First-principles data

| compound | space group | case | measured | theory | calculated band gap [eV] |
|---|---|---|---|---|---|
| SnSi4C5 | Cm | - | - | PBEsol | 0.94 |
| Pd5MnSb | P4/mmm | - | - | HSE06 | 0.00 |
| PtZrS4 | P2/m | - | - | HSE03+SOC | 1.35 |
| InCo2Sr2 | Immm | non-spin-polarized | - | HSE06 | 0.00 |
| SrCu2O2 | I41/amd | +1.5% biaxial strain in the (110) plane | SrCu2O2 (I41/amd): optical gap 3.34 eV (at an unstated temperature, by spectroscopic ellipsometry, on a polycrystal) | GW (G0W0@r2SCAN) | 2.41 |
| Al3Cu2CoTaScLi | Pm | biaxially strained by +0.8% in the (001) plane | - | r²SCAN | 0.00 |
| InNa3Cl6 | R3 | at p = 4 GPa | - | DD-r2SCANH | 7.44 |
| Sc4In3N7 | I4/mmm | at 3 GPa | - | r²SCAN | 0.84 |